Calculated properties

Formula & Method & First 4f-to-5d absorption energy E$_{abs}$ of Ce(III) [eV] & 5d-to-4f radiative transition energy of trivalent cerium [eV] \\
\hline
orthorhombic AlLuO$_{3}$ & PBEsol ΔSCF, scaled to measurement & 4.12 & 3.62 \\